* ZrHfGe₂O₈ [Pm, monoclinic]: r2SCAN meta-GGA ΔHf -2.74 eV/atom
* Co₃Mo [P6̄m2, hexagonal]: DFT (PBE) ΔHf 0.18 eV/atom [experiment: Co3Mo (P63/mmc): formation enthalpy -0.05493 eV/atom (298 K, solid-electrolyte emf data)]
* GaPt₂Sb [Pmn2₁, orthorhombic]: SevenNet-0 (machine-learned potential) ΔHf -0.55 eV/atom
* SnCdCu₂O₄ [I4mm, tetragonal]: rev-vdW-DF2 ΔHf -0.87 eV/atom
* InMnNi₂ [P4₂/mmc, tetragonal]: DFT (PBE) ΔHf -0.06 eV/atom [experiment: InMnNi2 (Fm-3m): formation enthalpy -97.99 kJ/mol, or -0.2539 eV/atom (298 K, direct reaction calorimetry)]
* RuHfLaKO₆ [F4̄3m, cubic]: DFT (PBEsol) ΔHf -2.56 eV/atom
* NbGe2 [Cmcm]: DFT (PBEsol) (remark: doubtful: it includes the strain energy of another functional's geometry) ΔHf -0.26 eV/atom [experiment: NbGe2 (hexagonal, P6222): formation enthalpy -87.1 kJ/mol (298 K, derived from disproportionation temperature and thermodynamic data)]
* Dy6Y4FeZn3 [P63/mmc]: DFT (PBE) ΔHf -0.17 eV/atom
* HfWCr₂N₄ [P3m1, trigonal]: MACE-MPA-0 (machine-learned potential) ΔHf -0.58 eV/atom
* Hg2SSe [P-4m2]: r²SCAN+D3(BJ)-ATM ΔHf -0.25 eV/atom
* In2AlP2Sb [Imm2]: DFT (PBE) (remark: doubtful: it includes the strain energy of another functional's geometry) ΔHf -0.22 eV/atom
* NiPdSi [P6̄2m, hexagonal]: DFT (PBEsol) (remark: doubtful: it includes the strain energy of another functional's geometry) ΔHf -0.69 eV/atom